Simulation summary

Calculations on ordered SrCl0.4Br1.6 (space group P4/n) with HSE06@PBE yield a calculated bandgap energy of 5.83 eV.

With DFT-LDA, we obtain for AuAlOSe (space group Pmm2) (remark: doubtful) a DOS within ~0.2 eV of E_F of 0.358 states/eV per atom.

Calculations on ordered AlP0.25Sb0.75 (space group Pmm2) (under biaxial strain of +1% in the (001) plane) with GGA-PBEsol yield a lattice parameter a of 4.279 Å, a length of lattice vector b of 8.576 Å, a unit cell dimension c of 5.902 Å, a calculated density of 3.866 g/cm³, a mean NN distance of 2.534 Å and a min. Sb–1NN distance of 2.648 Å.

Calculations on boron phosphide (space group P-6m2) with rev-vdW-DF2 yield a calculated density of 2.175 g/cm³, a mean NN distance of 1.853 Å, a lattice parameter a of 3.210 Å, a unit cell dimension c of 7.151 Å and an average distance from the P site to its 3 nearest neighbors of 1.853 Å. As measured, BP (sphalerite, F-43m) has a density of 2.97 g/cm³ (theoretical (X-ray) density).

With GGA-PBEsol, we obtain for Sc2InAlN4 (space group C2/m) (+2.4% uniaxial strain along [100], other dimensions held) (remark: doubtful: the k-points may have missed a band edge, or a crossing of bands) a hole effective mass m_h* harmonically averaged over directions of 0.622 mₑ.

Calculations on Ba2SrMn2O7 (space group I4/mmm) with PBE+U yield a largest atomic spin magnetic moment of 3.340 Bohr magnetons.

Calculations on Cu2CdZrSe4 (space group I-42m) with r2SCAN meta-GGA yield a B_0 of 62 GPa.

With GGA-PBEsol, we obtain for Nb5Te4 (space group I4/m) a volume per atom of 21.2 A^3/atom. When it is measured, the volume is 21.63 Å³/atom (diffraction).

Calculations on SrCaZrTiO6 (space group P-42c) with DFT-LDA yield an E_f of -3.56 eV per atom.

With PET-MAD-S 1.6 (machine-learned potential), we obtain for GaAlNP (space group Pmm2) (under biaxial strain of -0.5% in the (001) plane) a volume per atom of 15.0 A^3/atom.

Calculations on TiSi (space group Cmmm) with DFT-LDA yield a lowest optical phonon frequency at Γ (imaginary shown as negative) of 147.0 cm⁻¹.

Calculations on ordered Hf0.5Zr0.5O2 (space group P2_1) with PBE0@PBE yield a calculated E_g^dir of 6.484 eV.

With GGA-PBE, we obtain for TaNbAsP (space group Imm2) (at 2.5 GPa) (remark: doubtful) an average band velocity magnitude at E_F of 3.254 10⁵ m/s.

With GGA-PBE, we obtain for TaOS (space group Cmmm) a calculated density of 8.129 g/cm³, a mean NN distance of 2.191 Å, a lattice parameter a of 6.786 Å, a length of lattice vector b of 8.592 Å, a unit cell dimension c of 3.209 Å and an average distance from the S site to its 3 nearest neighbors of 2.445 Å.

With PET-OMAD-S+D3(BJ) (machine-learned potential), we obtain for sylvanite (AuAgTe4) (+1.5% strain along the [010] axis, no transverse cell relaxation) (remark: doubtful: it relaxed to a cell whose proportions differ from the given one's by over 8%; without LO-TO splitting) an ω_max(Γ) of 150 cm⁻¹. Experiment gives unstrained AuAgTe4 (P2/c) a highest zone-centre phonon of 158 cm⁻¹ (300 K, polarized Raman).

Calculations on Rh5PtB6 (space group R32) with r2SCAN meta-GGA yield a DOS within ~0.4 eV of E_F of 0.221 states/eV per atom.

Calculations on β-lead(IV) oxide with MACE-MPA-0 (machine-learned potential) yield a lowest optical phonon frequency at Γ (imaginary shown as negative) of 67.28 cm⁻¹.

With PET-OMAD-S+D3(BJ) (machine-learned potential), we obtain for SrHgPBr (space group Pmm2) a volume per atom of 26.8 A^3/atom.

Calculations on NbW2Mo (space group C2/m) (C2/m chemical order, 44% hetero-pairs) with GGA-PBE (remark: doubtful: it includes the strain energy of another functional's geometry) yield a configurational energy (P2/m ordering taken as zero) of 0.305 meV/atom.

With r2SCAN+D3(BJ), we obtain for TaWSe2Te2 (space group P3m1) a volume per atom of 23.8 A^3/atom.

Calculations on GeSb2SeTe3 (space group R3m) (-1.5% biaxial strain in the (0001) plane) with HSEsol (remark: doubtful: the gap is so narrow that the bands may be crossed or inverted) yield a calculated E_g^dir of 0.130 eV.

With r2SCAN meta-GGA, we obtain for Hf2ZrTaO8 (space group C222) (remark: doubtful: it includes the strain energy of another functional's geometry) an E_f of -3.54 eV per atom.

Calculations on GeSiCSn (space group Pmn2_1) (+2% uniaxial strain parallel to [001]) with MACE-MPA-0 (machine-learned potential) yield a volume per atom of 18.9 A^3/atom.

With GGA-PBEsol, we obtain for ordered In0.75Ga0.25P0.25Sb0.75 (space group Pmm2) (under biaxial strain of +1.5% in the (001) plane) a lowest optical phonon frequency at Γ (imaginary shown as negative) of 35.89 cm⁻¹.